Computed values

When YAgC2O6 (C2/c) is calculated with HSE06, the ε_∞ is 2.96, the index of refraction (n) is 1.72, the birefringence is 0.131, the sub-bandgap reflectance is 0.070 and the optical polarizability is 11.6 Å³ per formula unit.

We ran HSE06 on Cr2GaNaO8 (C2/m) and found that its ε_∞ is 3.38, its index of refraction (n) is 1.84, its birefringence is 0.137, its sub-bandgap reflectance is 0.087 and its optical polarizability is 16.6 Å³ per formula unit.

We ran HSE06 on K2PtC6N6 (P-31m) and found that its ε_∞ is 2.17, its index of refraction (n) is 1.47, its birefringence is 0.015, its sub-bandgap reflectance is 0.037 and its optical polarizability is 21.5 Å³ per formula unit. In the lab, K2PtC6N6 (phase not stated) shows a refractive index of 1.505 (single crystal, middle principal value).

When Ba2CuP2O8 (C2/m) is calculated with HSE06, the ε_∞ is 2.67, the index of refraction (n) is 1.63, the birefringence is 0.065, the sub-bandgap reflectance is 0.058 and the optical polarizability is 17.8 Å³ per formula unit.

We ran HSE06 on MnAl2TiO6 (R3) and found that its ε_∞ is 4.20, its index of refraction (n) is 2.05, its birefringence is 0.055, its sub-bandgap reflectance is 0.118 and its optical polarizability is 11.8 Å³ per formula unit.

We ran r²SCAN+U and HSE06 on TbMnO3 (Pnma) and found that its ε_∞ is 4.97, its lattice contribution to the static dielectric constant is 11.9, its index of refraction (n) is 2.23, its birefringence is 0.085, its sub-bandgap reflectance is 0.145 and its optical polarizability is 7.77 Å³ per formula unit. Measurements on it find an electronic permittivity of 5.7 (single crystal, along b, ellipsometry at 23-42 K).

When post-perovskite Fe2O3 (Cmcm) is calculated with HSE06, the ε_∞ is 7.10, the index of refraction (n) is 2.67, the birefringence is 0.277, the sub-bandgap reflectance is 0.206 and the optical polarizability is 7.65 Å³ per formula unit. Measurements on Fe2O3 (R-3c) find an electronic permittivity of 6.7 (single crystal, along c, infrared reflectivity). Measurements on Fe2O3 (hematite, R-3c) find a refractive index of 3 and a size of the birefringence of 0.28 (at 589 nm, uniaxial negative).

We ran r²SCAN and HSE06 on Sr2IrO8H8 (P2_1/c) and found that its ε_∞ is 3.02, its lattice contribution to the static dielectric constant is 5.22, its index of refraction (n) is 1.74, its birefringence is 0.030, its sub-bandgap reflectance is 0.073 and its optical polarizability is 17.4 Å³ per formula unit.

We ran r²SCAN and r²SCAN+rVV10 on cinnabar-type HgO and found that its ε_∞ is 5.72, its lattice contribution to the static dielectric constant is 5.30, its index of refraction (n) is 2.39, its birefringence is 0.256, its sub-bandgap reflectance is 0.168 and its optical polarizability is 4.68 Å³ per formula unit. Experiment gives HgO (montroydite, Pnma) a size of the birefringence of 0.28 (at 671 nm, greatest minus least index, Li light). Experiment gives HgO (montroydite, orthorhombic, Pnma) a refractive index of 2.5 (at 589 nm, single value).

When BaO6 (C2/c) is calculated with r²SCAN and HSE06, the ε_∞ is 3.57, the lattice contribution to the static dielectric constant is 5.60, the index of refraction (n) is 1.89, the birefringence is 0.380, the sub-bandgap reflectance is 0.095 and the optical polarizability is 12.5 Å³ per formula unit.

When BaSi6ON8 (Imm2) is calculated with r²SCAN, the ε_∞ is 3.97, the lattice contribution to the static dielectric constant is 7.70, the index of refraction (n) is 1.99, the birefringence is 0.015, the sub-bandgap reflectance is 0.110 and the optical polarizability is 22.7 Å³ per formula unit.

We ran r²SCAN on CeNa8Si6O18 (R-3m) (remark: has imaginary modes) and found that its ε_∞ is 2.69, its index of refraction (n) is 1.64, its birefringence is 0.024, its sub-bandgap reflectance is 0.059, its optical polarizability is 36.2 Å³ per formula unit and its highest polar LO phonon frequency is 1182 1/cm.

When ZnBaOS (Cmcm) is calculated with r²SCAN, the ε_∞ is 4.76, the lattice contribution to the static dielectric constant is 10.4, the index of refraction (n) is 2.18, the birefringence is 0.163, the sub-bandgap reflectance is 0.138 and the optical polarizability is 10.4 Å³ per formula unit.

We ran HSE06 on Nb3SiP6O24 (R3) and found that its ε_∞ is 3.21, its index of refraction (n) is 1.79, its birefringence is 0.014, its sub-bandgap reflectance is 0.081 and its optical polarizability is 46.5 Å³ per formula unit.

We ran HSE06 on Sn3Ba4O10 (Cmce) and found that its ε_∞ is 3.62, its index of refraction (n) is 1.90, its birefringence is 0.056, its sub-bandgap reflectance is 0.097 and its optical polarizability is 30.9 Å³ per formula unit.

We ran HSE06 on HfS3 (P2_1/m) and found that its ε_∞ is 6.36, its index of refraction (n) is 2.52, its birefringence is 0.444, its sub-bandgap reflectance is 0.187 and its optical polarizability is 12.5 Å³ per formula unit.

We ran r²SCAN on NbCu3Se2S2 (Cmm2) and found that its ε_∞ is 6.56, its lattice contribution to the static dielectric constant is 0.29, its index of refraction (n) is 2.56, its birefringence is 0.036, its sub-bandgap reflectance is 0.192 and its optical polarizability is 26.8 Å³ per formula unit.

We ran HSE06 on UB4O8 (C2/c) and found that its ε_∞ is 3.64, its index of refraction (n) is 1.91, its birefringence is 0.071, its sub-bandgap reflectance is 0.097 and its optical polarizability is 12.4 Å³ per formula unit.

When Y5La11O24 (C2) is calculated with HSE06, the ε_∞ is 3.69, the index of refraction (n) is 1.92, the birefringence is 0.002, the sub-bandgap reflectance is 0.099 and the optical polarizability is 78.1 Å³ per formula unit.

We ran r²SCAN+U and HSE06 on Ga2NiGeO6 (C2/c) and found that its ε_∞ is 3.74, its lattice contribution to the static dielectric constant is 6.21, its index of refraction (n) is 1.93, its birefringence is 0.044, its sub-bandgap reflectance is 0.101 and its optical polarizability is 11.8 Å³ per formula unit.

We ran PBEsol+U on Ce3CoAlS7 (P63) and found that its ε_∞ is 7.87, its lattice contribution to the static dielectric constant is 10.0, its index of refraction (n) is 2.81, its birefringence is 0.052, its sub-bandgap reflectance is 0.225 and its optical polarizability is 43.0 Å³ per formula unit.

When Cu2ZnSiTeSe3 (Cm) is calculated with HSE06, the ε_∞ is 7.70, the index of refraction (n) is 2.77, the birefringence is 0.095, the sub-bandgap reflectance is 0.221 and the optical polarizability is 29.6 Å³ per formula unit.

We ran HSE06 on LaInAs2O8 (I-4) and found that its ε_∞ is 3.79, its index of refraction (n) is 1.95, its birefringence is 0.039, its sub-bandgap reflectance is 0.103 and its optical polarizability is 16.8 Å³ per formula unit.

We ran r²SCAN on Y6Sr2BaO12 (P-6) and found that its ε_∞ is 3.91, its lattice contribution to the static dielectric constant is 18.3, its index of refraction (n) is 1.98, its birefringence is 0.024, its sub-bandgap reflectance is 0.108 and its optical polarizability is 37.1 Å³ per formula unit.